First-principles data

α-rhombohedral B by HSE -> calculated lowest direct bandgap 2.502 eV; vs expt.: B (amorphous): smallest direct gap 1.38 eV (film, from spectral dependence of imaginary permittivity, optical constants)
Pt<sub>2</sub>Si (No. 189), -1.5% biaxial strain in the (0001) plane by r2SCAN+SOC -> atomic volume 14.4 A^3/atom; vs expt.: unstrained Pt2Si (I4/mmm): volume 15.49 Å³/atom (diffraction)
W3MoGeSi7 (I4mm), +3% biaxial strain in the (110) plane by GGA-PBE -> lattice parameter along the a axis 4.621 Å, c 16.29 Å, density 8.760 g/cm³, average nearest-neighbour interatomic distance 2.655 Å, min. Si–1NN distance 2.640 Å, distance from silicon to the furthest atom in its first coordination sphere 2.810 Å
Lu2Ni12P7 (P-6), +1.5% biaxial strain in the (0001) plane by r²SCAN -> D(E) averaged from about 0.4 eV below to about 0.4 eV above E<sub>F</sub> 0.505 states/eV per atom